First-principles data

Q: What does r2SCAN+rVV10 shifted to the HSE06 gap give for C12H8CuN4O2 (P-1)?
A: The onset of direct absorption at 1 per μm is 3.35 eV, the calculated onset above band gap is 0.05 eV, the onset of direct absorption at 10 per μm is 4.08 eV, the direct absorption at 589 nm is 0.00 per μm and the efficiency of an ideal solar cell 0.5 μm thick by direct absorption is 1.1 %.

Task: estimate the r2SCAN result for CoFeV2 (P4/mmm).
Answer: colour CIELAB (L*) 79, colour CIELAB (a*) -1, colour CIELAB (b*) -3 and colour CIELAB (C*) 3

Q: What does r2SCAN give for YMg11Zn (C2/m)?
A: The interband ε2 (3 eV) is 6.3 and the interband ε2 (5 eV) is 1.3.

Q: What does r2SCAN+U+rVV10 give for CrCs2Cl4 (Cmce)?
A: The electron density of states mass is 5.4 m_e, the effective density of conduction states at 300 K is 3.2e+20 per cm³, the distance to the next conduction band of its spin is 0.00 eV, the distance to the conduction bottom of the other spin is 1.82 eV, the hole mass is 2.0 m_e and the hole density of states mass is 6.1 m_e.

Task: estimate the r2SCAN result for Ru2La2Ca3 (C2/m).
Answer: mean Bader charge (Ca) 1.07 e, mean Bader charge (La) 0.63 e and mean Bader charge (Ru) -2.25 e

Q: What does r2SCAN give for Eu3Ga5 (Cmcm)?
A: The plasma frequency is 1.76 eV, the rms Fermi velocity is 2.30 ×10⁵ m/s, the resistivity times mean free path is 39.3 ×10⁻¹⁶ Ω m², the lowest plasma frequency is 1.15 eV, the highest plasma frequency is 2.40 eV and the resistivity times mean free path along best axis is 21.7 ×10⁻¹⁶ Ω m².

Q: What does r2SCAN give for L12 Rh3Sc?
A: The formation energy is -0.65 eV/atom.
As measured, Rh3Sc (Pm-3m) has a formation enthalpy of -207 kJ/mol (give or take 0.015, by direct synthesis calorimetry).

Q: What does HSE06 give for Na2CuPuCl8 (P-1)?
A: The calculated band gap is 2.23 eV.

Q: What does r2SCAN+rVV10 give for C5H9Br4FeN2 (P21)?
A: The electron density of states mass is 13 m_e, the effective density of conduction states at 300 K is 1.1e+21 per cm³, the distance to the next conduction band of its spin is 0.02 eV, the hole mass is 6.1 m_e, the hole density of states mass is 8.6 m_e and the effective density of valence states at 300 K is 6.3e+20 per cm³.

Task: estimate the r2SCAN result for PdCeF6 (P-31c).
Answer: mean Bader basin volume (Ce) 16.0 Å³, mean Bader basin volume (Pd) 14.6 Å³ and mean Bader basin volume (F) 15.9 Å³

Q: What does r2SCAN give for RhSc3N (Cmcm)?
A: The wavelength (dip in reflectance) is 520 nm and the reflectance (dip in reflectance) is 35 %.

Task: estimate the r2SCAN+rVV10 result for OsCu2Cl6 (R-3).
Answer: magnetic moment 0.00 μB/atom

Q: What does r2SCAN give for La2SrO4 (Cmcm)?
A: The mean Bader basin volume (Sr) is 17.7 Å³, the mean Bader basin volume (La) is 19.0 Å³ and the mean Bader basin volume (O) is 16.5 Å³.

Q: What does r2SCAN+rVV10 give for Cs2Sc2PaS6 (C2/m)?
A: The effective density of valence states at 300 K is 7.3e+20 per cm³, the distance to the next valence band of its spin is 2.31 eV and the distance to the valence top of the other spin is 2.23 eV.

Task: estimate the r2SCAN+U result for PuScTlBr6 (P-31c).
Answer: band centre from the valence band top (filled shells, Pu 5f) -0.71 eV, electrons per atom (filled shells, Br 4p) 5.4 and band centre from the valence band top (filled shells, Br 4p) -4.79 eV

Q: What does r2SCAN give for V4Cr3Ga (P4/mmm)?
A: The nearest neighbours (V–Cr) is 2.52 Å and the nearest neighbours (V–Ga) is 2.60 Å.